Simulation summary

crystal & space group & case & theory & remark & ω$_{max}$(Γ) [cm⁻¹] & lab value \\
\hline
SnZr$_3$CGe$_3$ & #156 & - & r²SCAN & without LO-TO splitting & 656 & - \\
YZrTi2P2 & I4mm & on the lattice of ScZrTi2P2 & GGA-PBEsol & without LO-TO splitting & 379 & - \\
GaAl$_2$BP$_4$ & #160 & -2.4% (0001) biaxial strain & GGA-PBEsol & without LO-TO splitting & 718 & - \\
Ca2Sb2O7 & C2/m & - & GGA-PBEsol & without LO-TO splitting & 818 & - \\
ZnHgTi$_2$O$_6$ & #146 & +1.2% [0001] uniaxial strain & r²SCAN & without LO-TO splitting & 693 & - \\
LuAsS$_2$ & #8 & - & GGA-PBEsol & without LO-TO splitting & 360 & - \\
Zn4SeTe3 & P3m1 & - & HSE06 & without LO-TO splitting & 219 & - \\
In$_6$GaAs$_3$Sb$_4$ & #8 & P = 2 GPa & r²SCAN & without LO-TO splitting & 242 & - \\
chalcopyrite ZnSiN$_2$ & - & -2% (110) biaxial strain & r²SCAN & without LO-TO splitting & 925 & - \\
cubic GaSb & - & +2% (001) biaxial strain & GGA-PBEsol & without LO-TO splitting & 214 & unstrained GaSb (zinc blende, F-43m): highest zone-centre phonon = 225.6 cm⁻¹ (Raman scattering) \\
ZrCoAs & #216 & - & HSE06 & without LO-TO splitting & 258 & - \\
CaHAs & Pnma & - & LDA & without LO-TO splitting & 1955 & - \\